First-principles data

r2SCAN-L predicts that IrPS (space group Pmn21) has a cell volume per atom of 15.9 Å3/atom.

r²SCAN gives YZn2Ga2 (space group I4/mmm) (at 4.5 GPa) a cell volume per atom of 17.1 Å3/atom.

HSE06+D3(BJ) predicts that In2Ga2Se3Te (space group Cm) has a cell volume per atom of 27.1 Å3/atom.

PET-MAD-S 1.6 (machine-learned potential) predicts that YAuZnAl2 (space group I4mm) has a cell volume per atom of 19.0 Å3/atom.

r2SCAN+D3(BJ)-ATM+SOC gives Hf3S3Se2Te (space group R3) a cell volume per atom of 25.2 Å3/atom.

mBEEF gives magnesium sulfide (MgS) (space group P42/mnm) (4 GPa) a cell volume per atom of 22.0 Å3/atom. Measurements on MgS (Fm-3m) at ambient pressure find a volume of 17.61 Å³/atom (diffraction).

GGA-PBEsol predicts that BaMg2Cu2 (space group I4/mmm) (-0.75% strain applied along the [001] axis) has a cell volume per atom of 22.7 Å3/atom.

Tersoff (force field) predicts that germanium (Ge) (space group Cmcm) has a cell volume per atom of 25.0 Å3/atom. As measured, Ge (Fd-3m) has a volume of 22.64 Å³/atom (298 K, diffraction).

DFT-LDA gives MgLuNS (space group P4/mmm) a cell volume per atom of 14.8 Å3/atom.

GGA-PBEsol gives Mo3Sn (space group P4/mmm) a cell volume per atom of 16.3 Å3/atom.

HSE03 gives TiTaSb (space group I4/mmm) a cell volume per atom of 19.3 Å3/atom.

GGA-PBEsol gives Cu3PSe4 (space group P-43m) a cell volume per atom of 20.2 Å3/atom. In the lab, Cu3PSe4 (Pmn21) shows a volume of 20.45 Å³/atom (diffraction).